Calculated properties

Formula & Symmetry & System & measured & Theory & Remark & Highest optical phonon frequency at Γ [cm⁻¹] \\
\hline
monoclinic BaBi$_4$O$_{12}$Sr & P2/m & - & - & MACE-MPA-0+D3(BJ) (machine-learned potential) & without LO-TO splitting & 589 \\
CdCl$_2$ & - & 2D form, +3% uniaxial strain in its plane, at right angles to a shortest lattice vector, other dimensions held & - & PBEsol & without LO-TO splitting & 227 \\
TaVN2 & Imm2 & - & - & PBE & without LO-TO splitting & 700 \\
zinc-blende GeSi & F$\bar{4}$3m & - & Si0.5Ge0.5 (diamond-type random alloy, Fd-3m): highest zone-centre phonon = 490 cm⁻¹ (film, 300 K, Raman scattering) & GFN1-xTB (tight binding) & without LO-TO splitting & 332 \\
tetragonal Al$_2$LuO$_6$Y & I$\bar{4}$2m & at 20 GPa & - & PET-OMat-S (machine-learned potential) & without LO-TO splitting & 874 \\
cubic AgBr & F$\bar{4}$3m & - & AgBr (Fm-3m): highest zone-centre phonon = 79 cm⁻¹ (290 K, far-infrared reflection) & PBE+D3(BJ) & without LO-TO splitting & 113 \\
tetragonal Cl$_5$Cs$_3$Rb$_2$ & P4/mmm & - & - & PET-MAD-S 1.6 (machine-learned potential) & without LO-TO splitting & 169 \\
2H delafossite AlCuO$_2$ & - & -1.2% biaxial strain in the (0001) plane & unstrained AlCuO2 (delafossite, R-3m): highest zone-centre phonon = 767 cm⁻¹ (powder, Raman spectroscopy) & PBE & without LO-TO splitting & 827 \\
Pb2HfTiO6 & R3m & - & - & SevenNet-0 (machine-learned potential) & without LO-TO splitting & 773 \\
trigonal Al$_3$As$_2$Sb & P3m1 & - & - & PBE & without LO-TO splitting & 358 \\
rhombohedral Al$_3$LuO$_6$ & R3 & - & - & MACE-MPA-0 (machine-learned potential) & without LO-TO splitting & 713 \\
monoclinic Cd$_2$Hg$_2$STe$_3$ & Pm & - & - & PET-OMAD-S+D3(BJ) (machine-learned potential) & without LO-TO splitting & 264 \\
O$_4$PbSn$_3$ & - & 2D form, +0.8% uniaxial strain in its plane, at right angles to a shortest lattice vector & - & PBEsol & without LO-TO splitting & 515 \\
zircon-type O$_4$PSc & - & +1.5% uniaxial strain along [110] & - & PBEsol & without LO-TO splitting & 1052 \\
In3GaSe3S & - & sheet, -1.5% biaxial strain in its plane & - & r2SCAN & without LO-TO splitting & 307 \\
orthorhombic TiW & Cmmm & -1.5% uniaxial strain along [010] & - & PBEsol & without LO-TO splitting & 242 \\